First-principles data

- GaB₃Sb₄ in P-43m: GGA-PBEsol (remark: doubtful: the k-mesh, or the interpolation on it, may be too coarse) Voigt–Reuss–Hill shear modulus 51.44 GPa, Hill Young's modulus E_H 128.9 GPa, elastic stiffness c11 142.8 GPa, elastic stiffness c12 58.99 GPa, elastic stiffness c44 58.99 GPa, VRH Poisson's ratio 0.253
- hexagonal rubidium antimonide, Ge atom occupying a Sb lattice site, 1/6 substitution: AM05 (remark: doubtful: the moment doesn't fit the electron count, so bands are partly filled on this k-mesh) total magnetic moment per cell 1.25 Bohr magnetons, maximum atom-resolved spin moment 0.737 Bohr magnetons
- Zn₂C(001) in P4₂/mnm, film thickness 4.9 Å: PBEsol+D3(BJ) density of electronic states g(E) within roughly 0.2 eV on either side of the Fermi level 0.608 states/eV per atom
- potassium tetrabromopalladate in P4/mmm, Cu atom occupying a Pd lattice site, 25% Cu doping: HSE total magnetic moment per cell 1 Bohr magnetons, maximum atom-resolved spin moment 0.518 Bohr magnetons
- zero-dimensional perovskite tetracesium lead hexabromide in R-3c: r²SCAN calculated band gap E_g 4.31 eV; vs experiment: optical gap 3.6 eV (powder, 295 K, diffuse reflectance)
- PtSn₂SSe₅ in P3m1, As atom occupying a S lattice site, 1/4 substitution: LDA calculated E_LUMO − E_HOMO 0.000 eV
- ferric oxychloride in P2/c, S atom occupying a Cl lattice site, 1/12 substitution: r2SCAN+rVV10 total magnetic moment per cell 0.925 Bohr magnetons, maximum atom-resolved spin moment 3.714 Bohr magnetons
- indium(III) oxide(0001) in P3₁21, film thickness 4.9 Å: GGA-PBE calculated band gap E_g 1.14 eV; vs experiment: bulk In2O3 (Ia-3): band gap 2.6 eV (298 K, indirect)
- RuFe₇ in Im-3m: GGA-PBEsol unit-cell parameter a 5.696 Å
- rock-salt tin(II) telluride: LDA unit-cell parameter a 6.226 Å; vs experiment: a = 6.298 Å (cubic)
- MoTaS₄ in P-6m2, neutral Ta on the Mo site, 24-atom supercell, referenced to the pure elements: SevenNet-l3i5 (machine-learned potential) (remark: doubtful: it includes the strain energy of another functional's geometry) defect formation energy -0.45 eV
- chalcopyrite CuAlSe2 in I-42d: GGA-PBE unit-cell parameter a 5.652 Å, c-axis length 11.16 Å; vs experiment: a = 5.617, c = 10.92 Å (chalcopyrite, 298 K)
- boron nitride, two-dimensional crystal: GGA-PBEsol ionization potential 5.90 eV
- Mo3Co3SnGeSi2 in Pm: GGA-PBEsol calculated band gap E_g 0.00 eV
- Zr2Rh in I4/mcm, (101) surface, 6.3 Å film: r²SCAN density of electronic states g(E) within roughly 0.2 eV on either side of the Fermi level 1.206 states/eV per atom
- yttria(001) in P-42₁c, film thickness 5.9 Å: GGA-PBEsol avg. NN distance r_NN 2.059 Å, height difference between the highest and lowest nuclei in the film 4.713 Å, shortest nearest-neighbor distance 1.991 Å
- GaIn₂AsSb₂ in Pmn2₁, Sn atom occupying an As lattice site, 1/4 substitution: PET-MAD-S 1.6 (machine-learned potential) energy of substitution 1.20 eV
- WSO₆ in R-3: LDA (remark: doubtful: it includes the strain energy of another functional's geometry) enthalpy of formation -1.71 eV per atom
- La4Se3O4 in Amm2, neutral La vacancy (site 1 of 3), 33-atom cell, from the pure elements: optB86b-vdW (remark: doubtful: it includes the strain energy of another functional's geometry) defect formation energy 10.14 eV
- tetragonal zirconium dioxide, Cu atom occupying a Zr lattice site, 1/8 substitution: GGA-PBEsol calculated largest spacing between adjacent energy levels near the Fermi level 2.991 eV, calculated E_LUMO − E_HOMO 0.454 eV; vs experiment: undoped ZrO2 (tetragonal, P42/nmc): band gap 5.8 eV
- Ca2SeTe in R-3m, (11-20) surface, 6.5 Å film: GGA-PBE surface formation energy 0.71 J m-2
- WC-type molybdenum monocarbide(11-20), film thickness 5.8 Å: PET-OMat-S (machine-learned potential) surface formation energy 3.40 J m-2
- ordered Sn₀.₁Ge₀.₉ in Cm, Si atom occupying a Ge lattice site (site 8 of 9), 1/27 substitution: PET-OMat-S (machine-learned potential) energy of substitution 0.12 eV
- α-chromium metal(111), film thickness 7.3 Å: ADP (force field) surface formation energy 2.45 J m-2; vs experiment: Cr (bcc, Im-3m): mean surface energy 2.2 J/m²